* RuCoAl2 (space group P4/mmm): PBEsol volume 12 Å³ per atom
* NbWSe<sub>4</sub> (space group P-6m2), under uniaxial strain of -4.5% in the [1-100] direction: r2SCAN+rVV10 volume 21 Å³ per atom
* Li2CdZnF6 (space group R3): PBEsol electron effective mass 0.53 electron masses
* Eu<sub>3</sub>In<sub>4</sub>Si<sub>6</sub> (space group P-3m1): PBE+U lattice constant a 4.387 Å, lattice constant c 19.46 Å
* Ti<sub>3</sub>Nb<sub>2</sub>N<sub>5</sub> (space group Immm): r²SCAN lattice constant a 3.022 Å, lattice constant b 4.314 Å, lattice constant c 15.38 Å, density 6.618 g/cm³, mean distance to the nearest neighbour 2.124 Å, shortest distance from N to its first shell of neighbours 2.104 Å
* Hg<sub>5</sub>Se<sub>2</sub>Te<sub>3</sub> (space group C2), (001) in-plane biaxial strain of +3%: LDA volume 31 Å³ per atom
* MoPtS<sub>4</sub>, nanosheet: PBE work function 5.1 eV
* PtTe<sub>2</sub>, nanosheet: PBE electron affinity 4.1 eV
* Li<sub>2</sub>AuCl<sub>3</sub> (space group P-3m1): PBE calculated smallest direct gap 1.799 eV
* LaSiGeTaO<sub>8</sub> (space group I-4m2), (100) in-plane biaxial strain of -0.75%: PBEsol (remark: doubtful) electron effective mass 1.99 electron masses
* HgZnSeTe (space group P3m1), in the unit cell of CdZnSeTe: PBE lowest optical phonon at the zone centre (negative if imaginary) 27.69 cm⁻¹
* alpha-NiS (space group P6<sub>3</sub>/mmc), (0001) in-plane biaxial strain of +3.6%: AM05 (remark: without LO-TO splitting) highest zone-center phonon 272 cm⁻¹; vs measured: unstrained NiS (R3m): highest zone-centre phonon 370 cm⁻¹ (Raman)